DFT results

Formula & Symmetry & System & Theory & Remark & Result & measured \\
\hline
AsPSnZn & P3m1 & - & PBEsol & - & Voigt–Reuss–Hill shear modulus 31.91 GPa; polycrystalline Young's modulus (Hill) 81.63 GPa; stiffness matrix element C11 120.3 GPa; stiffness matrix element C12 45.81 GPa; stiffness matrix element C13 25.31 GPa; stiffness matrix element C33 122.3 GPa & - \\
Bi2PbTe4 & - & 2D slab & PET-OMAD-S (machine-learned potential) & - & ΔHf -0.2 eV atom⁻¹ & - \\
C7Co2Sc5 & Cmmm & - & PBE & - & magnetic moment per atom 0.0 μ_B/atom & - \\
spinel CoO4Rh2 & - & biaxially strained by -1% in the (001) plane & r2SCAN & - & volume 11 Å^3/atom & - \\
Co2GaTi & P4/mmm & - & PBEsol & - & crystal density 8.203 g/cm^3; nearest-neighbor distance averaged over all atoms 2.502 Å; lattice parameter a 3.895 Å; c lattice constant 3.142 Å; average nearest-neighbor distance at the 8-coordinate Ga site 2.502 Å & - \\
Ge3Pd8Si & P-6m2 & - & LAK & - & calculated band gap Eg 0.0 eV & - \\
L11 AgPt & R-3m & - & PBEsol & - & lattice parameter a 2.779 Å; c lattice constant 14.01 Å; crystal density 16.10 g/cm^3; nearest-neighbor distance averaged over all atoms 2.779 Å & - \\
willemite-II N4Si3 & I-43d & under uniaxial strain of +3% in the [001] direction & PBE & - & crystal density 3.381 g/cm^3; nearest-neighbor distance averaged over all atoms 1.758 Å; shortest Si–neighbor distance in the first coordination shell 1.757 Å; maximum first-shell bond length around silicon 1.764 Å; mean strain normal to the load axis -1.029 % & unstrained N4Si3 (β, P63/m): density 3.2 g/cm³ (whisker) \\
Na2YSe2F & Cmmm & - & PBEsol & - & frequency of the lowest Γ-point optical mode (negative values denote imaginary frequencies) 49.39 cm-1 & - \\
MgO2Zn & C2/m & under uniaxial strain of +2% in the [010] direction & r²SCAN+D3(BJ)-ATM & - & E(ε) − E(0) 3.149 meV per atom; uniaxial stress (+ tensile, − compressive) 5.204 GPa & - \\
SnGeTe4 & Cmc21 & - & rev-vdW-DF2 & - & mean density of states in a window of roughly ±0.4 eV centred on EF 0.448 states/eV per atom & - \\
Fe8Hf3Ta & P3m1 & - & PBE & - & magnetic moment per atom 1.0 μ_B/atom & - \\
As4Si3 & P31c & - & RPBE+D3 & doubtful: it includes the strain energy of another functional's geometry & ΔHf 0.1 eV atom⁻¹ & - \\
Mo2Nb & P-3m1 & - & PET-OMat-S (machine-learned potential) & - & stiffness matrix element C44 99.72 GPa; Hill-averaged Poisson ratio 0.338; longitudinal acoustic velocity (polycrystalline average) 5.928 km/s; speed of sound (shear waves, polycrystal) 2.934 km/s; Debye temperature derived from elastic moduli 384.9 K & - \\
BiN2Th2 & I4/mmm & at p = 1 GPa & PBEsol & - & volume 22 Å^3/atom & BiN2Th2 (I4/mmm) at ambient pressure: volume 22.62 Å³/atom (diffraction) \\
rock-salt AlAs & Fm-3m & - & PBEsol+D3 & - & volume 18 Å^3/atom & AlAs (F-43m): volume 22.67 Å³/atom (diffraction) \\
cubic LaAlO3 & Pm-3m & - & PBEsol & - & frequency of the lowest Γ-point optical mode (negative values denote imaginary frequencies) 150.7 cm-1; mean high-frequency relative permittivity 4.844; mean long-wavelength refractive index 2.201; optical anisotropy Δn (ne − no) 0.000 & LaAlO3 (phase not stated): electronic permittivity 4, refractive index 4.98 (at 299792 nm, at 1 THz) \\
ReMoO6 & P4mm & - & r2SCAN & - & volume 14 Å^3/atom & - \\
BFe & I41/amd & - & PET-OMat-S (machine-learned potential) & - & volume 8 Å^3/atom & BFe (Pnma): volume 8.23 Å³/atom (300 K, diffraction) \\
Sc2SeTe2 & - & 2D slab, +2% in-plane uniaxial strain perpendicular to the shortest lattice vector & PBEsol & - & calculated direct band gap 1.008 eV & - \\
LaPt3Ga2 & P6/mmm & +3% biaxial strain in the (0001) plane & r²SCAN+rVV10 & - & volume 19 Å^3/atom & - \\
Ge2SeSnTe2 & P3m1 & - & HSE06@PBE & - & calculated direct band gap 0.458 eV & - \\
c-S2Ti & - & at p = 8 GPa & GFN1-xTB (tight binding) & - & calculated band gap Eg 0.0 eV & S2Ti (CdI2 type, P-3m1) at ambient pressure: band gap 0.3 eV (single crystal) \\
Al3N8Sc5 & R-3m & at p = 12 GPa & r2SCAN & - & calculated band gap Eg 0.7 eV & - \\